Calculated properties

1. Ge₁₃S₃Te₁₀ (space group R3, #146): HSE calculated least direct gap 0.99 eV
2. CdNaSb (space group Pnma, #62), temperature: 300: derived from AMSET without the carriers' screening of phonons (r2SCAN's bands fitted to HSE06's, with spin-orbit coupling), and from the phonons' Boltzmann equation (r2SCAN) peak figure of merit with holes at 900 K for the lattice scaled from 300 K 1.34
3. AsGaSeSi (space group R3m, #160): r²SCAN volume 25 Å³ per atom
4. CsInTe₃Zn (space group C2/c, #15): r2SCAN+rVV10 bulk modulus 25 GPa
5. PdBi2 (space group I4/mmm), spin-orbit: if heavy: the Boltzmann equation for a metal (on r2SCAN's electron-phonon coupling, with PBEsol's spin-orbit correction) phonon-limited resistivity at 300 K in r2SCAN, with any correction for spin-orbit coupling 96.64 μΩ cm, phonon-limited resistivity at 300 K along the best direction 86.89 μΩ cm, ratio of the highest to the lowest resistivity by direction 1.43, mean free path of electrons at 300 K in r2SCAN, with any correction for spin-orbit coupling 1.8 nm, Drude lifetime of the electrons at 300 K in r2SCAN, with any correction for spin-orbit coupling 2.2 fs, resistivity at 300 K of a square wire 8 nm wide in r2SCAN, with any correction for spin-orbit coupling 93.0 μΩ cm
6. Cs6HgTl6Ge6 (space group R-3): GGA-PBEsol volume 38 Å³ per atom
7. CsHgSb (space group C2/m, #12): r2SCAN+rVV10 volume 45 Å³ per atom
8. hexagonal Y2O2S (space group P-3m1), wavelength: 266, thickness: 1000, diameter: 30, bias: 2, gap: HSE06, bands: semilocal: AMSET (on r2SCAN's bands) mobility of electrons in the photodiode 47.6 cm²/(V s), mobility of holes in the photodiode 16.2 cm²/(V s)
9. spinel S₄Sc₂Zn: QSGW with the vertex band gap by QSGW with the vertex 2.27 eV, least direct gap by QSGW with the vertex 2.27 eV; vs experimental value: optical gap = 2.1 eV (at 300 K, by optical measurement), band gap = 2.07 eV (powder, diffuse reflectance)
10. ordered In₀.₅Ga₀.₅S (101̄3) surface (space group P6₃mc, #186): r2SCAN+rVV10 (remark: may be polar) surface energy 0.7 J/m²
11. wülfingite (H₂O₂Zn): HSE calculated band gap 4.9 eV
12. Gd₂O₁₅W₄ (space group P2₁/c, #14): HSE06, on the structure from r2SCAN electronic permittivity 3.17
13. O₄SiTa (space group C2/m, #12): an independent-particle absorption spectrum (r2SCAN, shifted to G0W0's gap) calculated height of the onset of absorption above the band gap 0.52 eV, birefringence at 589 nm 1.131, refractive index at 589 nm 2.51
14. BiO₃Sb (space group P4₁, #76): DD-RSH-CAM with spin-orbit coupling calculated band gap 3.4 eV
15. BeNiSi (space group F4̄3m, #216): linear response in r2SCAN electron-phonon coupling λ 1.06
16. BeSiZr (101̄2) surface (space group P6₃/mmc, #194): r²SCAN work function 4.4 eV